Within r²SCAN, Si (space group P4_32_12, no. 96) is found to have a V/N of 18.4 Å3/atom. When Si (Fd-3m) is measured, the volume is 20.02 Å³/atom (300 K, diffraction).

Within GGA-PBEsol, Mn4GeS8 (space group F-43m, no. 216) is found to have a V/N of 15.4 Å3/atom.

Within r²SCAN, MnCuAl (space group I4mm, no. 107) is found to have a V/N of 13.5 Å3/atom.

K2PtAs2 (space group Pbca, no. 61) was studied in r²SCAN, where its V/N equals 23.5 Å3/atom.

Within r²SCAN, KScBr4 (space group P2_1/c, no. 14) is found to have a V/N of 33.6 Å3/atom.

Within r²SCAN+U+rVV10, Ni(OH)2 (space group Cm) is found to have a V/N of 7.4 Å3/atom. Measurements on Ni(OH)2 (P-3m1) find a volume of 7.80 Å³/atom (293 K, diffraction).

α-KBH4 (space group F-43m, no. 216) was studied in GGA-PBE, where its V/N equals 12.7 Å3/atom. When KBH4 (P42/nmc) is measured, the volume is 12.01 Å³/atom (diffraction).

Cu3Au-type HfIr3 was studied in GGA-PBE, where its V/N equals 15.6 Å3/atom. Experimentally, it has a volume of 15.23 Å³/atom (diffraction).

CsNaS3 (space group Cmc2_1, no. 36) was studied in r²SCAN+rVV10, where its V/N equals 30.7 Å3/atom.

Within r²SCAN+rVV10, K5I4Br (space group C2/m) is found to have a V/N of 41.3 Å3/atom.

Within r²SCAN, Cu4NiS4 (space group I4/m, no. 87) is found to have a V/N of 16.6 Å3/atom.

Within GGA-PBE, Ca2YNbO6 (space group P2_1/c, no. 14) is found to have a V/N of 13.3 Å3/atom.

Within GGA-PBE, Mg2Co (space group I4/mcm, no. 140) is found to have a V/N of 17.3 Å3/atom.

Within r²SCAN, BaPd2Ge2 (space group I4/mmm, no. 139) is found to have a V/N of 22.4 Å3/atom.

Within GGA-PBE, Mo3AsSe3 (space group P6_3/m, no. 176) is found to have a V/N of 20.4 Å3/atom.

Hf2WRe3 (space group P6_3/mmc, no. 194) was studied in GGA-PBE, where its V/N equals 17.7 Å3/atom.

Within r²SCAN, Sc3Co2NiC3 (space group Ama2, no. 40) is found to have a V/N of 13.0 Å3/atom.

Within r²SCAN+rVV10, HfTiTe (space group C2/m, no. 12) (non-spin-polarized) is found to have a V/N of 22.1 Å3/atom.

La2CoCrO6 (space group R-3, no. 148) was studied in r²SCAN+U, where its V/N equals 11.4 Å3/atom.

Within r²SCAN, V3SbH (space group Ama2, no. 40) is found to have a V/N of 12.3 Å3/atom.

W4CoB (space group I422) was studied in r²SCAN, where its V/N equals 13.2 Å3/atom.

Within r²SCAN, Sr4FeRuO8 (space group P4/mmm) is found to have a V/N of 13.4 Å3/atom.

Within r²SCAN+D3, KBi2CuS4 (space group Cmc2_1, no. 36) is found to have a V/N of 24.1 Å3/atom. Experiment gives it a volume of 24.71 Å³/atom (diffraction).

ThIr2Si2 (space group I4/mmm, no. 139) was studied in r²SCAN, where its V/N equals 17.8 Å3/atom.

NaSrBiO3 (space group P3_1, no. 144) was studied in r²SCAN+rVV10, where its V/N equals 16.0 Å3/atom.

RbLuHfO4 (space group Pnma, no. 62) was studied in HSEsol, where its V/N equals 14.1 Å3/atom.

ScOBr (space group Pmmn, no. 59) was studied in GGA-PBE, where its V/N equals 23.2 Å3/atom. In the lab, it shows a volume of 20.36 Å³/atom (293 K, diffraction).

Within GGA-PBE, K2MnVCl6 (space group P2_1/c, no. 14) is found to have a V/N of 24.5 Å3/atom.

Within r²SCAN, SrCu2Si2 (space group I4/mmm, no. 139) is found to have a V/N of 17.2 Å3/atom. In the lab, it shows a volume of 17.64 Å³/atom (diffraction).

Within r²SCAN+U, NaFe3TiO7 (space group C2, no. 5) is found to have a V/N of 13.2 Å3/atom.

Within r²SCAN+rVV10, LaHBr (space group R-3m, no. 166) is found to have a V/N of 24.3 Å3/atom.

Rh5Si3 (space group Pbam, no. 55) was studied in r²SCAN, where its V/N equals 13.2 Å3/atom.